DFT results

According to GGA-PBEsol, a Se atom occupying an O lattice site (Se_{O}) in titanium copper oxide Ti₃Cu₃O [#227] (1-in-4 replacement) has an energy of substitution of 5.1 eV.
At the GGA-PBEsol level, a neutral Hf vacancy in HfSe [P63/mmc] (36-atom cell) shows an electronic density of states near the Fermi level (within about 0.4 eV) of 0.342 states/eV per atom.
According to HSE06+D3(BJ), a sheet of PtS2 [P63mc] (4 layers) has a theoretical minimum direct band gap of 1.972 eV.
At the GGA-PBEsol level, the (112̄0) face of rubidium sodium iridium bromide Rb₂NaIrBr₆ [#164] (11.0 Å slab) shows a valence band maximum below the vacuum level of 5.2 eV.
At the HSE level, As₂Mn₃O₂Sr₂ (100) [#139] (7.8 Å slab) (remark: doubtful: it includes the strain energy of another functional's geometry) shows a surface energy σ of 0.9 J m⁻².
According to r2SCAN+rVV10, Nb4Co2Ag [Cmmm] has an electronic density of states near the Fermi level (within about 0.4 eV) of 0.947 states/eV per atom and an excess enthalpy over a mechanical mixture of P6/mmm Nb₄Co₃ and P6/mmm Nb₄Ag₃ of 70.67 meV/atom.
According to GGA-PBEsol, Rb2SbSnH [P21/m] has an average volume per atom of 34 Å3/atom.
When Tl2GeSe3 (P-1) is measured, a = 6.925, b = 6.934, c = 8.771 Å (X-ray diffraction, on the paper's own axes). According to r²SCAN, Tl2GeSe3 [P-1] has an a-axis lattice constant of 7.004 Å, a lattice parameter b of 7.076 Å and a c of 8.824 Å.
According to PET-MAD-S 1.6 (machine-learned potential), Nb₂Ta₂VAl intermetallic [#12] has an average volume per atom of 17 Å3/atom.
According to BEEF-vdW, a Cd atom occupying a Zn lattice site (Cd_{Zn}) in hafnium zinc gallium nitride Hf₄ZnGaN₂ [#187] (1-in-4 replacement) has an electronic density of states near the Fermi level (within about 0.4 eV) of 0.337 states/eV per atom.
According to HSEsol, a P atom occupying an O lattice site (P_{O}) (next to 6 La) in lanthanum cadmium oxide La₃CdO₄ [#221] (25% P-doped) has an electronic density of states near the Fermi level (within about 0.4 eV) of 0.287 states/eV per atom.
At the r2SCAN+D3(BJ) level, Cs₂F₅MoO (100) [#107] (9.7 Å slab) shows a net magnetic moment μ of 0.1 μ_B/atom.
According to HSE, a neutral Li interstitial in TlGeVCl6 [P312] (27-atom cell) has a total magnetization of the cell of 7 Bohr magnetons.
At the HSEsol level, the (112̄0) face of zirconium lead carbide Zr₂PbC [#194] (5.1 Å slab) (remark: doubtful) shows an electronic density of states near the Fermi level (within about 0.2 eV) of 0.489 states/eV per atom.
At the LDA level, Sn2Ge3Si7 [Cm] shows a theoretical largest eigenvalue gap in the neighborhood of the Fermi level of 0.244 eV and a theoretical electronic gap between occupied and empty levels of 0.244 eV.
According to optB88-vdW, a S atom occupying an O lattice site (S_{O}) in AgCNO [#11] (1-in-8 replacement) (remark: doubtful: it includes the strain energy of another functional's geometry) has an energy of substitution of 0.9 eV.
At the r²SCAN level, Al substituting for Pt in BaPtZnIn [R3m] (1 in 8) shows an energy of substitution of 1.5 eV.
At the HSE level, a neutral Sc vacancy defect (Vac_{Sc}) (site 3 of 3) in scandium indium nitride Sc₅InN₆ [#47] (periodic cell with 24 atoms) shows a theoretical largest eigenvalue gap in the neighborhood of the Fermi level of 2.091 eV and a theoretical electronic gap between occupied and empty levels of 0.000 eV.
According to v2-sregTM, the (001) face of Au₂Al intermetallic [#141] (17.1 Å slab) has an electron work function of 4.6 eV.
According to PBEsol+SOC, the molybdenum bismuth fluoride MoBiF₆ [#148] has a maximum local spin moment of 2.495 Bohr magnetons and a largest magnitude of the atomic orbital moment μL of 0.112 Bohr magnetons.
According to r2SCAN+D3(BJ), a S atom occupying a Se lattice site (S_{Se}) (site 1 of 4) in PSe₄Y [#2] (1-in-16 replacement) has an a-axis lattice constant of 6.643 Å, a lattice parameter b of 6.830 Å, a c of 7.102 Å, an average distance from the dopant site to its nearest neighbor of 2.067 Å and a relative change in volume per atom of -1.100 %.
At the GGA-PBEsol level, Al₂MgPdPt₂Zr₃ (010) [#38] (6.2 Å slab) shows a surface energy σ of 2.2 J m⁻².
At the HSE level, a Cl atom occupying an I lattice site (Cl_{I}) (3-fold site) in Br₂I₄NbRb₂ [#12] (1-in-16 replacement) shows an electronic density of states near the Fermi level (within about 0.4 eV) of 0.335 states/eV per atom.
At the GGA-PBEsol level, ordered K₁.₇₅Li₀.₂₅O [#215] shows a directional harmonic mean hole mass ⟨1/mh*⟩⁻¹ of 3.865 m0 and a highest Gamma-point phonon wavenumber of the calculated cell of 333.8 cm⁻¹.